Simulation summary

lithium chromium oxide LiCr2O4 (space group Fd-3m, cubic) | r2SCAN+U | energy of formation: -2.25 eV/atom
Fe4B6O13 (space group I-42m, tetragonal), element: Fe | r2SCAN+U+V (U and V by linear response) | largest moment of an atom by r2SCAN+U+V: 3.39 μB
cadmium gallium antimonide Cd3GaSb3 (space group Pna2_1, orthorhombic) | r2SCAN+rVV10 | volume: 29.2 Å³/atom
LiBH4 (space group Ama2) | HSE06 | calculated band gap: 6.75 eV
PbMo6Se8 (space group R-3) | r2SCAN | energy of formation: -0.61 eV/atom
CsTl4I5 (space group Cmcm) | r2SCAN+rVV10 | bulk modulus: 18 GPa
Na2ZnTiO4 (space group C2) | DD-r2SCANH with spin-orbit coupling | calculated band gap: 6.80 eV
lanthanum manganese oxide La2MnO4 (space group Cmce, orthorhombic) | r2SCAN | density: 6.46 g/cm³ | energy above competing phases: 83 meV/atom | cohesive energy: 6.31 eV/atom
calcium copper scandium sulfide CaCuScS3 (space group P2_1/m, monoclinic) | HSEsol | volume: 18.9 Å³/atom
cesium potassium nickel fluoride Cs2KNiF6 (space group Fm-3m, cubic) | r2SCAN+U | density: 4.40 g/cm³
valentinite (antimony(III) oxide) | HSE06 | calculated band gap: 2.91 eV; vs experiment: optical gap 3.32 eV (taking the transition as direct, at an unstated temperature, by diffuse reflectance, on a powder)
terbium monotelluride (space group Fm-3m, cubic) | PBE | density: 8.06 g/cm³ | states at Fermi level: 0.58 per eV per atom
intermetallic Be13Al (space group Fm-3c, cubic) | r2SCAN+rVV10 | energy of formation: 0.11 eV/atom
sodium tin selenide Na6Sn2Se7 (space group C2/c, monoclinic) | r2SCAN+rVV10 | calculated band gap: 1.94 eV
K2LiIrF6 (space group Fm-3m) | r2SCAN | energy of formation: -2.57 eV/atom
BaSb2O6 (space group P-31m) | G0W0 from r2SCAN (with r2SCAN's spin-orbit coupling added) | calculated least direct gap by G0W0 with spin-orbit coupling: 5.77 eV | calculated excess of the least direct gap over the band gap by G0W0 with spin-orbit coupling: 0.11 eV
Sn4Ge2SbAs3 (space group P3m1, trigonal) | r2SCAN | volume: 29.9 Å³/atom
SrCd2TeO6 (space group Pc) | r2SCAN+rVV10 | net moment: 0.00 μB/atom
barium lanthanum platinum silicide BaLa4PtSi4 (space group Cmcm, orthorhombic) | r2SCAN | largest atomic moment: 0.17 μB | magnetisation: 0.00 T | size of the spin polarisation at Fermi level: 0.0 % | lead of parallel spins over the best other order: -8 meV per magnetic atom
LiNi2Ga (space group Fm-3m) | r2SCAN | volume: 11.2 Å³/atom
rubidium erbium zinc oxide RbErZnO3 (space group P6_3/mmc, hexagonal) | HSE06 (remark: 4f levels left out) | calculated band gap: 4.26 eV
potassium magnesium chromium fluoride K2MgCrF6 (space group P4/mmm, tetragonal) | r2SCAN+U | energy of formation: -3.22 eV/atom
GaCrO3 (space group P21/m) | r2SCAN+U | largest atomic moment: 2.38 μB | magnetisation: 0.00 T | lead of parallel spins over the best other order: -3 meV per magnetic atom
cesium gold oxide CsAuO2 (space group Cmcm, orthorhombic) | r2SCAN+rVV10 | density: 6.33 g/cm³ | energy above competing phases: -79 meV/atom | cohesive energy: 3.44 eV/atom